DFT results

| compound | symmetry | case | theory | remark | volume [Å³ per atom] | measured |
|---|---|---|---|---|---|---|
| ZrInAl2 | P4/mmm, No. 123 | - | DFT-HSE06 | - | 18.8 | - |
| TaMo3Ru10Co2 | I4/mmm, No. 139 | at 2.5 GPa | PET-MAD-S 1.6 (machine-learned potential) | - | 13.6 | - |
| NbSTe | F-43m, No. 216 | - | DFT-r2SCAN | - | 25.1 | - |
| CdHgSTe | P3m1, No. 156 | biaxial ε_∥ = +0.5%, (11-20) plane | DFT (LDA) | - | 29.1 | - |
| carbon diselenide | P42/mnm, No. 136 | - | SCAN+rVV10 | doubtful: it relaxed to a cell whose proportions differ from the given one's by over 8% | 30.5 | - |
| NbNi2Fe | P4/mmm, No. 123 | - | DFT-PBEsol | - | 12.4 | - |
| In4N2AsSb | Pmm2, No. 25 | - | TM | - | 22.3 | - |
| Mg2SnSiAs4 | I-4 | -1% biaxial strain in the (100) plane | DFT-PBEsol | - | 25.2 | - |
| BiSbSe3 | P21/m, No. 11 | - | MACE-MPA-0 (machine-learned potential) | - | 31.6 | - |
| MnPt5Zn4 | P4/mmm, No. 123 | - | DFT-PBEsol | - | 14.1 | - |
| Sr4SiGeO8 | Cmmm, No. 65 | - | MACE-MPA-0 (machine-learned potential) | - | 12.9 | - |
| Er3Co2Zn | P4/mmm | - | PET-OMat-S (machine-learned potential) | - | 19.4 | - |
| Ge2SnSeTe2 | Immm, No. 71 | - | PET-OMat-S (machine-learned potential) | - | 27.4 | - |
| IrCuNi2Al4 | R-3m, No. 166 | - | DFT-HSE06 | - | 12.6 | - |
| NiNa2Mn2O6 | R3, No. 146 | - | DFT-PBEsol | - | 10.7 | - |
| LaSiO | R-3m, No. 166 | - | optB88-vdW | - | 20.5 | - |
| Ag3InSnBi | R3, No. 146 | - | DFT-PBEsol | - | 21.8 | - |
| Co3Zn2 | P4/mmm, No. 123 | - | MACE-MPA-0 (machine-learned potential) | - | 12.0 | - |
| TiSn2S2Te2Se2 | C2/m | - | rev-vdW-DF2 | - | 26.0 | - |
| Mg2AlSi2 | Immm, No. 71 | -1.6% [010] uniaxial strain | r2SCAN+D3(BJ) | - | 17.4 | - |
| PbSn4CdSe6 | P2/m, No. 10 | - | optB88-vdW | - | 28.2 | - |
| C6H12N2O8 | P-1 | - | r2SCAN+D3(BJ) | - | 8.6 | volume 8.99 Å³/atom (120 K, diffraction) |
| Al8Sn | I4/mmm | - | DFT-PBEsol | - | 17.4 | - |
| GeCSn6 | Cmm2 | - | GFN1-xTB (tight binding) | - | 28.2 | - |
| Y2Mn2Ga2Si | C2/m, No. 12 | - | DFT-PBEsol | - | 17.8 | - |
| Ti3Cu4SiGe | P-62c | - | PET-OMAD-S (machine-learned potential) | - | 13.5 | - |
| strontium orthogermanate | I4/mmm, No. 139 | - | vdW-DF-C09 | - | 13.1 | - |
| In3Ga4AlAs8 | Pm, No. 6 | biaxial ε_∥ = +2%, (010) plane | DFT (LDA) | - | 24.9 | - |
| Cd2Zn3Se3Te2 | R3m, No. 160 | - | DFT-HSE06 | - | 27.8 | - |
| Zr2Co2Li | Immm, No. 71 | -3% [010] uniaxial strain | DFT-PBEsol | - | 15.0 | - |
| Ta6S | P-1, No. 2 | - | DFT-r2SCAN | - | 17.5 | volume 17.26 Å³/atom (diffraction) |
| silicon arsenide | Pnnm, No. 58 | at 8 GPa | HSEsol | - | 17.9 | - |